GeSc2SeTe3 in Imm2 by GGA-PBE → ΔEf -0.89 eV per atom
wurtzite InSb in P63mc, (10-10) slab, 4.0 Å slab by PW91 → theoretical minimum direct band gap 1.510 eV [lab value: bulk InSb (zinc blende, F-43m): band gap = 0.17 eV (300 K, FTIR transmittance)]
In2Al3GaN6 in P1 by GGA-PBEsol → mh* (harmonic average over directions) 0.530 m_e, shear modulus (VRH average) 92.17 GPa, VRH Young's modulus 235.5 GPa, maximum zone-centre vibrational frequency of the computational cell 700.2 cm-1, ΔH_mix relative to InAl2N3 (Cmc21) and InGa2N3 (Cmc21) 1.499 meV per atom, Voigt-Reuss-Hill Poisson ratio ν_VRH 0.277
β-Ag2Te, neutral missing Ag atom (v_Ag) (8-fold site), supercell of 24 atoms, under silver-rich conditions by GGA-PBEsol → E_f 0.14 eV
wurtzite GaAs in P63mc, (11-20) surface, 8.0 Å film by HSE → IP 5.58 eV [lab value: GaAs (F-43m): ionisation energy = 5.5 eV (sum of gap and electron affinity)]
AlSe in C2/m, neutral interstitial Se (Se_i), 36-atom supercell by r²SCAN+D3(BJ) → largest host-atom relaxation distance 1.145 Å
Al2PAs in P-4m2 by GGA-PBEsol → lattice parameter a 3.942 Å, c-axis length 5.572 Å
Al4PAs3 in Pmm2, Sb substituting for As (site 2 of 2), 1 in 12 by PBE0@PBE → theoretical largest gap near EF 2.494 eV, theoretical HOMO-LUMO energy gap ΔEHL 2.494 eV
alpha-NiS by vdW-DF-C09 → volume per atom 13.0 Å^3/atom [lab value: volume = 13.60 Å³/atom (diffraction)]
BeO in P42/mnm, (0 0 1) slab, 12.1 Å slab by HSEsol → IP 8.30 eV
TiNiGe in Pnma, (0 0 1) slab, 10.6 Å slab by GGA-PBEsol → γ_surf 2.62 J/m²
HgZn3S4 in Cm, (0 1 0) slab, 9.6 Å slab by PBEsol+D3(BJ) → electron affinity 4.15 eV
Ti2VCN2 in P-3m1, Bi substituting for V, 1 in 4 by PET-OMat-S (machine-learned potential) → substitution energy 7.36 eV
Tl3InS4 in I422 by GGA-PBEsol → volume per atom 25.0 Å^3/atom
Cu2SnS3 in Cc, (010) surface, 17.1 Å film by PBE+D3(BJ) → IP 4.95 eV [lab value: Cu2SnS3 (Cc): ionisation energy = 5.18 eV (powder, photoemission yield spectroscopy)]
Cs2Rb2Cl3Br in Pmm2, neutral Cl vacancy (next to 2 Br, 4 Cl, 4 Cs and 4 Rb), under +0.8% of biaxial strain in the (100) plane ({110} on the underlying tetragonal axes), 32-atom cell, from the pure elements by GGA-PBE → E_f 4.38 eV
Na4SSe in P4/mmm, (1 0 1) slab, 11.5 Å slab by LAK → electron affinity 1.43 eV
BeCdSn2P4 in I-4, (1 0 0) slab, 8.5 Å slab by HSE06@PBE → theoretical Eg 1.42 eV
NbW2CN2 in P-6m2, (11-20) slab, 7.2 Å slab by DFT-LDA → work function φ 4.79 eV
In2GaSb3 in Imm2 by GGA-PBEsol → lowest ω_opt(Γ) (< 0 if imaginary) 36.83 cm-1
Hf3Ge3N8 in R3, C-on-N substitution (C_N) (next to 3 Hf), 6.25% C-doped by revTPSS (remark: doubtful) → total magnetic moment per cell 1 μB, maximum spin magnetic moment on a single atom 0.259 μB
SrHfTe6 in Amm2, sheet, 2 layers by DFT-LDA (remark: doubtful) → work function φ 5.28 eV
Nb2AsP in Imm2, (100) surface, 6.7 Å film by DFT-LDA → ⟨dNN⟩ 2.452 Å, film thickness t from the outermost nuclear positions 5.200 Å, shortest interatomic distance 2.354 Å
InAl2Sb3 in P3m1, (11-20) slab, 8.9 Å slab by SCAN (remark: doubtful: it includes the strain energy of another functional's geometry) → γ_surf 0.57 J/m²